At the HISS level, RhLiRb$_{2}$H$_{6}$ in P-3m1 shows a computed lowest direct bandgap of 5.141 eV and a hole eff. mass (directional harmonic avg.) of 1.897 m_e.

At the HSE level, a (11-20) slab of Zn$_{2}$HgS$_{2}$Se in P3m1 (4.0 Å film) shows a computed lowest direct bandgap of 2.967 eV.

At the HISS level, a (001) slab of α-magnesium sesquicarbide (9.3 Å film) shows a computed lowest direct bandgap of 1.950 eV.

At the HSE level, the (100) surface of Hf2Te3 in P21/m (13.9 Å film) (remark: doubtful) shows a computed lowest direct bandgap of 0.347 eV.

According to r²SCAN, a (100) slab of BiMgBaH in P4/nmm (9.4 Å film) has a computed lowest direct bandgap of 1.489 eV.

According to HSE, a (10-10) slab of FeMg$_{2}$BaH$_{8}$ in P-3m1 (7.8 Å film) has a computed lowest direct bandgap of 3.811 eV.

According to r²SCAN, a (100) slab of CdK$_{2}$GeSe$_{4}$ in I-42m (7.9 Å film) has a computed lowest direct bandgap of 2.601 eV.

According to N12-SX, a (100) slab of Cd$_{2}$SSe in Pmmn (3.9 Å film) has a computed lowest direct bandgap of 1.857 eV.

At the HSE level, a (11-20) slab of CdNa$_{4}$As$_{2}$ in R-3m (5.1 Å film) shows a computed lowest direct bandgap of 1.417 eV.

According to r²SCAN, Ra$_{2}$AsI in R-3m has a computed lowest direct bandgap of 1.573 eV.

At the HSE06+D3(BJ) level, a sheet of Ga2SeS in Pm (2 layers) shows a computed lowest direct bandgap of 2.669 eV and a hole eff. mass (directional harmonic avg.) of 3.556 m_e.

At the HSE level, HgZn3S4 in P3m1 shows a computed lowest direct bandgap of 1.882 eV.

At the HISS level, a (11-20) slab of ZnHgSeTe in P3m1 (4.3 Å film) shows a computed lowest direct bandgap of 2.973 eV.

At the rSCAN level, ZnAcAsO in P4/nmm shows a computed lowest direct bandgap of 0.718 eV.

In experiments on bulk ZnCd2Se3 (alloy, P63mc), the band gap is 1.99 eV (295 K, photoluminescence). According to HISS, a (11-20) slab of ZnCd$_{2}$Se$_{3}$ in P3m1 (10.5 Å film) has a computed lowest direct bandgap of 2.623 eV.

According to HISS, a (11-20) slab of trigonal lithium hexafluorozirconate (5.0 Å film) has a computed lowest direct bandgap of 9.796 eV.

According to SCAN, a (110) slab of antifluorite dimagnesium carbide (15.3 Å film) has a computed lowest direct bandgap of 0.854 eV.

Experiment gives bulk BeO (P63mc) a band gap of 10.6 eV. At the HISS level, a (110) slab of zinc-blende beryllium oxide (13.4 Å film) shows a computed lowest direct bandgap of 8.271 eV.

According to GGA-PBEsol, the (001) surface of Ca2MgO3 in Immm (9.8 Å film) has a computed lowest direct bandgap of 2.191 eV.

At the GGA-PBEsol level, tetragonal zircon BVO in I4$_{1}$/amd shows a computed lowest direct bandgap of 2.539 eV.

At the HSE06+D3 level, AlIn2Se3 in P1 shows a computed lowest direct bandgap of 1.828 eV.

At the GGA-PBEsol level, a (010) slab of ZnHgCdSe$_{3}$ in Cm (6.3 Å film) shows a computed lowest direct bandgap of 1.272 eV.

At the HSE level, BaZrF6 in Cmme shows a computed lowest direct bandgap of 8.871 eV.

At the GGA-PBEsol level, a (11-20) slab of ZnLiNaTe$_{2}$ in P3m1 (13.3 Å film) shows a computed lowest direct bandgap of 1.598 eV.

When bulk SnO2 (rutile, P42/mnm) is measured, the band gap is 3.5 eV. According to HSE, a (101) slab of tetragonal rutile tin dioxide (13.3 Å film) has a computed lowest direct bandgap of 2.326 eV.

At the GGA-PBEsol level, magnesium metastannate in R3c shows a computed lowest direct bandgap of 2.525 eV.

According to HSE, Al$_{2}$InP$_{2}$Sb in P3m1 (remark: doubtful) has a computed lowest direct bandgap of 0.333 eV.

According to HSE06+D3, a sheet of HfPt3Se8 in C2/m (1 layer) has a computed lowest direct bandgap of 1.554 eV.

According to HISS, a (11-20) slab of Tl$_{2}$YNaCl$_{6}$ in R-3 (7.5 Å film) has a computed lowest direct bandgap of 5.518 eV.

According to HISS+SOC, TiZr$_{2}$O$_{6}$ in P4$_{2}$/mnm has a computed lowest direct bandgap of 5.096 eV.

At the HSE level, a (110) slab of Bi$_{3}$LiO$_{4}$At$_{2}$ in Amm2 (7.9 Å film) shows a computed lowest direct bandgap of 1.801 eV.

According to HISS, a (001) slab of calcium hexafluorotitanate in Fm-3m (4.1 Å film) has a computed lowest direct bandgap of 7.951 eV.